First-principles data

We ran MACE-MPA-0+D3(BJ) (machine-learned potential) on Sb2Te3 (R-3m) (-4.5% biaxial strain in (0001), no Poisson relaxation) (remark: without LO-TO splitting) and found that its highest-frequency Γ mode without LO–TO splitting is 183 1/cm. Experimentally, unstrained Sb2Te3 (R-3m) has a highest zone-centre phonon of 166.4 cm⁻¹ (Raman).

When fluorite-type Al2Pt is calculated with GGA-PBE (remark: without LO-TO splitting), the highest-frequency Γ mode without LO–TO splitting is 287 1/cm.

We ran GFN1-xTB (tight binding) on SiGe (P-6m2) ([11-20] axis strained uniaxially by -0.8%) (remark: without LO-TO splitting) and found that its highest-frequency Γ mode without LO–TO splitting is 441 1/cm. Experiment gives Si0.5Ge0.5 (diamond-type random alloy, Fd-3m) a highest zone-centre phonon of 490 cm⁻¹ (film, 300 K, Raman scattering).

When OsIrLi2O6 (R-3) is calculated with SevenNet-0 (machine-learned potential) (remark: without LO-TO splitting), the highest-frequency Γ mode without LO–TO splitting is 669 1/cm.

When Mg3ZnSi2O8 (R-3m) is calculated with GGA-PBE (remark: without LO-TO splitting), the highest-frequency Γ mode without LO–TO splitting is 793 1/cm.

When BN (F-43m) is calculated with GGA-PBEsol (remark: without LO-TO splitting), the highest-frequency Γ mode without LO–TO splitting is 1047 1/cm. In the lab, it shows a highest zone-centre phonon of 1056 cm⁻¹ (zinc blende (cubic), Raman scattering).

We ran GGA-PBE on antifluorite Li2Te (remark: without LO-TO splitting) and found that its highest-frequency Γ mode without LO–TO splitting is 293 1/cm.

We ran GGA-PBE on SrBaOSe (P4/mmm) (remark: without LO-TO splitting) and found that its highest-frequency Γ mode without LO–TO splitting is 189 1/cm.

We ran PET-MAD-S 1.6 (machine-learned potential) on Pb3Ru4Si (R3) (remark: without LO-TO splitting) and found that its highest-frequency Γ mode without LO–TO splitting is 379 1/cm.

When L10 ZnNi (P4/mmm) (-2.4% biaxial strain in (001), no Poisson relaxation) is calculated with PET-OMAD-S (machine-learned potential) (remark: without LO-TO splitting), the highest-frequency Γ mode without LO–TO splitting is 294 1/cm.

When SnNbPb2S6 (P4/mmm) is calculated with MACE-MPA-0 (machine-learned potential) (remark: without LO-TO splitting), the highest-frequency Γ mode without LO–TO splitting is 374 1/cm.

When BiK6SbO8 (P2) is calculated with MACE-MPA-0 (machine-learned potential) (remark: without LO-TO splitting), the highest-frequency Γ mode without LO–TO splitting is 567 1/cm.

When InS (I4/mcm) is calculated with GGA-PBE (remark: without LO-TO splitting), the highest-frequency Γ mode without LO–TO splitting is 321 1/cm. In the lab, InS (Pnnm) shows a highest zone-centre phonon of 317.6 cm⁻¹ (single crystal, 300 K, Raman scattering).

We ran MACE-MPA-0 (machine-learned potential) on Sn2Ag5Pd (Pmm2) (remark: without LO-TO splitting) and found that its highest-frequency Γ mode without LO–TO splitting is 139 1/cm.

When AuCu3Mg2 (R-3m) is calculated with GGA-PBE (remark: doubtful; without LO-TO splitting), the highest-frequency Γ mode without LO–TO splitting is 286 1/cm.

We ran MACE-MPA-0 (machine-learned potential) on a sheet of Al2SeS (remark: without LO-TO splitting) and found that its highest-frequency Γ mode without LO–TO splitting is 423 1/cm.

We ran GGA-PBE on zinc-blende BeSe (F-43m) (remark: without LO-TO splitting) and found that its highest-frequency Γ mode without LO–TO splitting is 494 1/cm. Measurements on BeSe (F-43m) find a highest zone-centre phonon of 501 cm⁻¹ (film, Raman scattering).

We ran PET-OMAD-S (machine-learned potential) on InAlS3 (R-3) (remark: without LO-TO splitting) and found that its highest-frequency Γ mode without LO–TO splitting is 376 1/cm.

When HgCdSTe (P3m1) is calculated with GGA-PBEsol (remark: without LO-TO splitting), the highest-frequency Γ mode without LO–TO splitting is 257 1/cm.

We ran MACE-MPA-0 (machine-learned potential) on TaVN2 (Cm) (remark: doubtful: it relaxed to a cell whose proportions differ from the given one's by over 8%; without LO-TO splitting) and found that its highest-frequency Γ mode without LO–TO splitting is 525 1/cm.

When GaBP2 (P3m1) (-1% (0001) biaxial strain) is calculated with GGA-PBEsol (remark: without LO-TO splitting), the highest-frequency Γ mode without LO–TO splitting is 711 1/cm.

We ran r2SCAN+rVV10 on 2H-WS2 (P6_3/mmc) (+1.5% (0001) biaxial strain) (remark: without LO-TO splitting) and found that its highest-frequency Γ mode without LO–TO splitting is 435 1/cm. As measured, WS2 (P63/mmc) has a highest zone-centre phonon of 438 cm⁻¹ (at 300 K, by infrared reflectance, on a pressed pellet).

We ran r2SCAN+rVV10 on Ti2CS2 (I4/mmm) (remark: without LO-TO splitting) and found that its highest-frequency Γ mode without LO–TO splitting is 569 1/cm.

When HgKSb (P6_3/mmc) is calculated with SevenNet-l3i5+D3(BJ) (machine-learned potential) (remark: doubtful: it relaxed to a cell whose proportions differ from the given one's by over 8%; without LO-TO splitting), the highest-frequency Γ mode without LO–TO splitting is 121 1/cm.